Simulation summary

Within HISS+SOC, intermetallic HfCu4Ga (space group F-43m, cubic) is found to have a calculated energy band gap of 0.00 eV.

intermetallic MoRu3 (space group P6_3/mmc, hexagonal) (in the MoCo3 lattice) was studied in PBEsol, where its calculated energy band gap equals 0.00 eV.

Within HSE06, the magnesium indium aluminum telluride MgInAlTe4 (space group I-4, tetragonal) is found to have a calculated energy band gap of 2.25 eV.

the silver gallium selenide AgGaSe2 (space group Pmn2_1, orthorhombic) was studied in HSE06, where its calculated energy band gap equals 0.00 eV. Measurements on AgGaSe2 (I-42d) find a band gap of 1.7 eV (optical absorption edge).

the tantalum niobium molybdenum phosphide TaNb2MoP4 (space group P3m1, trigonal) (in the TaW2MoP4 lattice) was studied in r2SCAN, where its calculated energy band gap equals 0.00 eV.

Li2SnO3 (space group Cmmm) (-1.2% uniaxial strain along [100]) was studied in HSE06, where its calculated energy band gap equals 4.18 eV.

ZrAg4 (space group I4/m) was studied in rVV10, where its calculated energy band gap equals 0.00 eV.

the scandium indium aluminum nitride Sc3In2Al2N7 (space group R-3m, rhombohedral) (+2% equibiaxial strain in (0001), other strain components zero) was studied in TASK, where its calculated energy band gap equals 1.57 eV.

intermetallic TaW2Nb (space group C2/m, monoclinic) (in the TaW2Mo lattice) was studied in HSE06, where its calculated energy band gap equals 0.00 eV.

Bi2O2Se (space group I4/mmm) (+1.2% shear strain between [100] and [001]) was studied in DD-PBE0, where its calculated energy band gap equals 0.81 eV.

the calcium bismuth oxide CaBi2O4 (space group C2/m, monoclinic) was studied in PBEsol, where its calculated energy band gap equals 1.79 eV.

the magnesium mercury selenide Mg3HgSe4 (space group P-43m, cubic) (under biaxial strain of +0.8% in the (111) plane) was studied in r²SCAN0, where its calculated energy band gap equals 3.09 eV.

the cesium potassium palladium germanide CsKPdGe2 (space group P-6m2, hexagonal) (+2% equibiaxial strain in (10-10), other strain components zero) was studied in HSE06, where its calculated energy band gap equals 0.88 eV.

Within vdW-DF3-opt1, B11 TiAu (space group P4/nmm) is found to have a calculated energy band gap of 0.00 eV.

Within M08-HX, the barium gold nitride Ba2AuN (space group R3m, rhombohedral) is found to have a calculated energy band gap of 3.25 eV.

Ga3As2Sb (space group P6_3mc, hexagonal) (in the Al3As2Sb lattice) was studied in HISS, where its calculated energy band gap equals 0.54 eV.

Nb (space group Fddd) (+1.5% biaxial strain in the (010) plane, other dimensions held) was studied in LDA, where its calculated energy band gap equals 0.00 eV. As measured, unstrained Nb (phase not stated) has a band gap of 0 eV (a metal, no gap).

Cs4Li4Te3S (space group I4mm, tetragonal) was studied in PBEsol, where its calculated energy band gap equals 2.22 eV.

the rubidium platinum fluoride RbPtF6 (space group R-3m, rhombohedral) was studied in HSE12, where its calculated energy band gap equals 0.00 eV.

Within r²SCAN+D3(BJ)-ATM, Zn2PS4 (space group I-42m) is found to have a calculated energy band gap of 0.00 eV.

TiPtSSe3 (space group Pm, monoclinic) (+1.5% equibiaxial strain in (100), other strain components zero) was studied in rVV10, where its calculated energy band gap equals 0.00 eV.

Within HISS, the indium arsenide InAs (space group P4/nmm, tetragonal) is found to have a calculated energy band gap of 0.00 eV. Experimentally, InAs (phase not stated) has a band gap of 0.36 eV (typical value).

intermetallic Cr4Ru (space group I4/m, tetragonal) (under biaxial strain of -1% in the (001) plane) was studied in MS-PBEl, where its calculated energy band gap equals 0.00 eV.

Within r²SCAN+D3(BJ), BiPTe2S (space group P2/m) is found to have a calculated energy band gap of 0.24 eV.